Bi1 Sb1 Se2 Te1 (R3m, No. 160) by r²SCAN+D3(BJ) -> conduction-band effective mass 0.15 m0
Cl2 Pb1 (Fm-3m, No. 225) by HSE06 -> computed energy band gap 4.34 eV; vs experiment: Cl2 Pb1 (orthorhombic, Pnma): band gap 4.86 eV (5 K, from n=1 and n=2 excitons, assumed hydrogenic, exciton series)
(11-20) Co6 Fe1 surface (R-3m, No. 166), 6.1 Å film by MEAM (force field) (remark: doubtful: the cell isn't fully relaxed) -> surface energy σ 2.14 J/m²
smithsonite (ZnCO3), neutral missing zinc atom (v_Zn), 40-atom cell by PBE -> net spin magnetisation per cell 1.908 Bohr magnetons, largest local spin magnetic moment μ_spin 0.074 Bohr magnetons
(0 0 1) pyrite-type CdS2 surface (Pa-3, No. 205), 15.7 Å film by HSE06@PBE (remark: doubtful: the k-points may have missed a band edge, or a crossing of bands) -> computed energy band gap 2.26 eV
S3 Se1 Te1 Zn5 (Imm2, No. 44), neutral selenium on the sulfur site (Se_S) (site 2 of 3), 30-atom cell by HSE06@PBE -> computed maximum gap around the Fermi energy 1.998 eV, computed occupied-unoccupied gap 1.998 eV
Al2 Cu1 (P-3m1, No. 164) by r²SCAN -> electronic density of states near the Fermi level (within about 0.4 eV) 0.241 states/eV per atom
Mo1 S2 Se2 Te2 W2, freestanding sheet by r²SCAN -> computed energy band gap 1.49 eV
(0 0 1) rock salt TaC surface (Fm-3m, No. 225), 13.3 Å film by PET-OMAD-S (machine-learned potential) -> surface energy σ 1.61 J/m²; vs experiment: TaC (phase not stated): mean surface energy 1.29 J/m² (1373 K)
(0 0 1) rock salt PbSe surface (Fm-3m, No. 225), 18.3 Å film by RPBE -> VBM depth below vacuum 4.27 eV
PtCuAl2 (P4/mmm), neutral Pt-on-Cu antisite, 32-atom cell, from the pure elements by PBEsol -> ΔE_f -1.40 eV
Co3 Pd2 (I4/mmm, No. 139) by MEAM (force field) -> compression modulus 258 GPa
Ba1 Mn2 P2, (101) surface slab, about 11 Å thick, with As for the outermost P by PBE -> electronic density of states near the Fermi level (within about 0.2 eV) 0.689 states/eV per atom, spin polarisation near the Fermi level -33.88 %, largest local spin magnetic moment μ_spin 3.090 Bohr magnetons
Ag3Cd (P63/mmc) by PBEsol -> V/N 17.3 Å3/atom
Heusler Co2MnGa (Fm-3m, No. 225) by PBE -> magnetic moment 1.04 μ_B/atom; vs experiment: saturation moment per atom 1 μB (L21 full Heusler, single crystal, SQUID magnetometry)
Mo1 N2 W1 (Pmm2, No. 25), substitutional antimony impurity at the tungsten site (Sb_W), 25% Sb by PBE -> a-axis lattice constant 2.934 Å, lattice constant b 2.957 Å, c 5.041 Å, avg. dopant–NN distance (6 neighbors) 2.410 Å, volume change per atom 6.168 %